Simulation summary

Task: estimate the r²SCAN+U result for BaCr2VO6 (C2/m) (remark: without scattering by spins).
Answer: lattice thermal conductivity along the a axis at 300 K from the Boltzmann transport equation with r2SCAN+U 12.20 W m⁻¹ K⁻¹, lattice contribution to the thermal conductivity along b at 300 K (Peierls–Boltzmann equation, r2SCAN with a Hubbard U correction) 12.65 W m⁻¹ K⁻¹, lattice thermal conductivity along the c axis at 300 K (BTE, r2SCAN+U) 5.70 W m⁻¹ K⁻¹, r2SCAN+U Boltzmann-transport lattice thermal conductivity κl along the highest-κ direction at 300 K 12.65 W m⁻¹ K⁻¹ and average κL at 300 K without isotope scattering (r2SCAN+U, phonon BTE) 10.16 W m⁻¹ K⁻¹

Q: What does LDA give for a (001)-oriented surface of PtPaSe (P4/nmm)?
A: The work function φ is 4.52 eV.

Q: What does r²SCAN give for Sr2Al2TiGeO6(BO3)2 (R-3)?
A: The K0 is 119 GPa.

Q: What does G0W0@r²SCAN give for CoGe2 (Fm-3m)?
A: The hot-electron lifetime at 2 eV (G0W0) is 10.5 fs, the electron λ_inel (2 eV, G₀W₀) is 6.6 nm, the electron λ_inel (5 eV, G₀W₀) is 3.3 nm, the G0W0 hole lifetime at 2 eV is 3.0 fs and the G0W0 hole inelastic mean free path at 2 eV is 1.2 nm.

Task: estimate the HSE06 result for Li3LaTi2Nb2O12 (Pn-3) (remark: without LO-TO splitting).
Answer: ω_max(Γ) 865 1/cm

Task: estimate the r²SCAN+rVV10 result for MgInBr3 (Pnma).
Answer: net magnetization 0.00 μB/atom

Q: What does r²SCAN give for ScIrSb (F-43m)?
A: The net magnetization is 0.00 μB/atom.

Q: What does r²SCAN+U give for the (001) surface of KMn2FeO6 (C2/m)?
A: The surface formation energy is 0.38 J m⁻².

Q: What does PBEsol, with HSE06's band energies give for zircon-type TbVO4?
A: The p-type weighted mobility μp(md*/m0)^(3/2) is 30 cm2/V·s and the basal-plane hole mobility (tetragonal, trigonal or hexagonal crystal) is 2 cm2/V·s.

Q: What does HSE06 give for KMgBr3 (Pnma)?
A: The highest zone-centre vibrational wavenumber from HSE06, excluding the LO shift is 245 1/cm, the HSE06 Raman efficiency of the most intense line above 50 cm⁻¹ is 10.7 10⁻⁹ per cm and steradian, the sum of HSE06 scattering efficiencies of all Raman peaks above 50 cm⁻¹ excluding longitudinal optical phonons is 18.5 10⁻⁹ per cm and steradian, the area of the dominant Raman line normalised to that of the whole spectrum, from the HSE06 hybrid functional is 58 % and the frequency of the highest-intensity Raman-active mode at the HSE06 level is 51 1/cm.

Task: estimate the HSE06 result for beta-BeO.
Answer: computed minimum direct band gap 9.18 eV
When BeO (wurtzite, P63mc) is measured, the band gap is 10.6 eV.

Q: What does r²SCAN+U give for NiV2O6 (C2/m)?
A: The minimum optical phonon frequency at q = 0 is 137 1/cm.

Q: What does r²SCAN+rVV10 give for a (110)-oriented surface of ScIrSe3 (Pna2_1)?
A: The work function φ is 4.94 eV.

Task: estimate the r²SCAN result for LiTaIrAl (F-43m).
Answer: formation energy -0.75 eV/atom

Q: What does Boltzmann equation in PET-MAD, on a structure that the potential relaxed and DFT didn't give for Rb4Cu2HgO4 (C2/m) (temperature: 300)?
A: The wave-like tunneling fraction of κL at 300 K from the Boltzmann transport equation with a machine learning potential is 40.00 %, the Γ_4ph/Γ_total of heat-carrying modes (300 K, BTE, ML potential) is 13.0 %, the κ-weighted median phonon MFP (MLIP, BTE, 300 K) is 4.7 nm, the lattice thermal conductivity along the a axis at 300 K from the Boltzmann transport equation with a machine learning interatomic potential is 0.46 W m⁻¹ K⁻¹, the κL along b at 300 K (BTE, MLIP) is 0.66 W m⁻¹ K⁻¹ and the lattice contribution to the c-axis thermal conductivity at 300 K from Boltzmann transport theory with a machine learning potential (MLP) is 0.56 W m⁻¹ K⁻¹.

Q: What does phonons at Γ and the response to a field (r²SCAN+rVV10) give for Au2SbAsTe2 (Cc) (temperature: 600, bands: hse06, carriers: holes, doping: 19)?
A: The static relative permittivity supplied to AMSET is 38.6 and the effective energy of the polar optical phonons is 13 meV.

Task: estimate the r²SCAN, from the optical spectrum result for Ge4Mo3N9 (P6_3/mmc).
Answer: intraband plasma frequency 2.11 eV

Q: What does r²SCANh give for Pb3W2O9 (R-3m)?
A: The computed band gap is 3.69 eV.

Task: estimate the r²SCAN result for the (311) surface of BaLa2Te4 (Fd-3m).
Answer: surface formation energy 0.43 J m⁻²

Task: estimate the r²SCAN+rVV10 result for Sr2RuC18H18Br6 (P-1).
Answer: average volume per atom 12.1 A^3/atom

Task: estimate the r²SCAN+U result for Bi2MnO4 (P2_1/c).
Answer: maximum local moment m_max 4.19 μ_B, spontaneous magnetization 0.00 T and energy gain of the FM state over the most stable alternative spin configuration -22 meV per magnetic atom

Q: What does r²SCAN+rVV10 give for AlSi2C2N (P3m1) (temperature: 300, grain: 20)?
A: The max. principal κL (300 K, BTE, r2SCAN) is 274.23 W m⁻¹ K⁻¹, the isotopically pure average lattice thermal conductivity at 300 K (r2SCAN, BTE) is 259.13 W m⁻¹ K⁻¹, the 4-phonon to total scattering rate ratio for heat-carrying modes (phonon BTE, r2SCAN, 300 K) is 1.4 %, the phonon mean free path at 50% cumulative lattice thermal conductivity at 300 K (BTE, r2SCAN) is 210.9 nm, the lattice thermal conductivity along the a axis at 300 K from the Boltzmann transport equation with r2SCAN is 274.23 W m⁻¹ K⁻¹ and the lattice thermal cond. κ_latt ∥ b (T = 300 K, r2SCAN, Boltzmann eq.) is 274.23 W m⁻¹ K⁻¹.

Task: estimate the r²SCAN result for MgTiB4 (P6/mmm).
Answer: crystallographic density Dx 3.52 g/cm³, cohesive energy (E_coh) 5.82 eV/atom and DOS(EF) 0.13 per eV per atom

Q: What does r²SCAN give for K2Ba3Ta2W2O15 (P-3m1)?
A: The average volume per atom is 14.3 A^3/atom.

Task: estimate the r²SCAN+U result for Cu2PdO3 (Cccm) (temperature: 300).
Answer: Γ_4ph/Γ_total of heat-carrying phonons at 300 K (r2SCAN+U, BTE) 8.2 %, MFP above which phonons contribute half of κL at 300 K from the Boltzmann transport equation with r²SCAN+U 138.4 nm and increase in κL for isotopically pure versus natural material at 300 K in r2SCAN+U 4.8 %

Task: estimate the DD-RSH-CAM with spin-orbit coupling result for Ga3AsSe2 (P3m1).
Answer: computed excess of the smallest direct bandgap over the fundamental bandgap at the DD-RSH-CAM level 0.00 eV

Q: What does r²SCAN give for Sc6Ir12Ga2Al3Sn (P4/mmm)?
A: The modulus of elasticity in shear is 100 GPa and the elastic modulus (E) is 259 GPa.

Task: estimate the r²SCAN result for Dy3PaNi4B16 (I-4m2).
Answer: crystallographic density Dx 7.80 g/cm³, formation energy ΔEcp relative to the most competing phases 3 meV atom⁻¹ and DOS(EF) 0.38 per eV per atom

Q: What does r²SCAN+U give for VWO4 (I4_1md)?
A: The net magnetization is 0.50 μB/atom.

Q: What does r²SCAN give for WTc (P42/mmc)?
A: The average volume per atom is 15.3 A^3/atom.

Q: What does HSE06 give for Cu2ZnSnS4 (Pmn21)?
A: The net magnetization is 0.00 μB/atom.

Q: What does r²SCAN give for Rb2Mo2O7 (P-3m1)?
A: The maximum zone-center phonon frequency without the nonanalytic correction is 972 1/cm.